Simulation summary

Crystal	Symmetry	Case	Method	Remark	Result	experiment
AlAgS$_2$	P3m1	-	r2SCAN0	-	calculated widest band gap in the vicinity of the Fermi level 3.943 eV; calculated energy gap between occupied and unoccupied states 3.943 eV	AlAgS2 (I-42d): band gap 3.13 eV (single crystal, room-temperature gap)
hexagonal La$_2$O$_3$	-	oxygen-site silicon (SiO) (6-fold site), Si doping level: 11.1%	RS-DDH	-	calculated widest band gap in the vicinity of the Fermi level 1.301 eV; calculated energy gap between occupied and unoccupied states 1.048 eV; total spin magnetic moment of the cell 2 Bohr magnetons; largest on-site spin moment 0.482 Bohr magnetons	undoped La2O3 (P-3m1): band gap 6.0 eV (approximate)
Rb2Zn3S4	Ibam	Se substituting for S, 1 in 16	M08-SO	-	calculated widest band gap in the vicinity of the Fermi level 5.283 eV; calculated energy gap between occupied and unoccupied states 5.283 eV	-
wurtzite-derived BeSiN$_2$	-	silicon-site nickel (NiSi), sublattice concentration 1/8	PBEsol	doubtful: the cell isn't fully relaxed	calculated widest band gap in the vicinity of the Fermi level 3.450 eV; calculated energy gap between occupied and unoccupied states 0.000 eV	-
Cd2Hg2Se3Te	P3m1	neutral Hg-on-Cd antisite (next to 1 Se and 3 Te), 32-atom cell	r2SCAN50	-	calculated widest band gap in the vicinity of the Fermi level 2.238 eV; calculated energy gap between occupied and unoccupied states 2.238 eV	-
AuInTe2	Pbcn	neutral In vacancy, 32-atom cell	HSE06+D3(BJ)	-	calculated widest band gap in the vicinity of the Fermi level 0.224 eV; calculated energy gap between occupied and unoccupied states 0.000 eV	-
Cs$_8$SeCl$_5$Br$_2$	Imma	middle pair	HSE12s	-	calculated widest band gap in the vicinity of the Fermi level 2.564 eV; calculated energy gap between occupied and unoccupied states 1.411 eV; total spin magnetic moment of the cell 2 Bohr magnetons; largest on-site spin moment 0.868 Bohr magnetons	-
Na2CaSnBr6	R3, #146	Hg_Na (site 2 of 2), 1/6 substitution	revM06	doubtful	calculated widest band gap in the vicinity of the Fermi level 2.553 eV	-
thortveitite-type Sc$_2$Ge$_2$O$_7$	C2/m	germanium-site tellurium (TeGe), sublattice concentration 1/6	PBE0	-	calculated widest band gap in the vicinity of the Fermi level 5.406 eV; calculated energy gap between occupied and unoccupied states 5.406 eV	-
La$_2$CaO$_4$	Fd-3m	neutral oxygen vacancy (VO), supercell of 28 atoms	HSE06	-	calculated widest band gap in the vicinity of the Fermi level 3.719 eV; calculated energy gap between occupied and unoccupied states 1.077 eV	-
stannite SnHgCu$_2$Te$_4$	-	mercury-site selenium (SeHg), sublattice concentration 1/4	PBE0	-	calculated widest band gap in the vicinity of the Fermi level 1.205 eV; calculated energy gap between occupied and unoccupied states 1.205 eV	-
Hg$_3$MgS$_3$Se	R3m	neutral magnesium antisite on the mercury site (MgHg) (next to 3 S and 1 Se), supercell of 32 atoms	HSE06	-	calculated widest band gap in the vicinity of the Fermi level 0.625 eV; calculated energy gap between occupied and unoccupied states 0.625 eV	-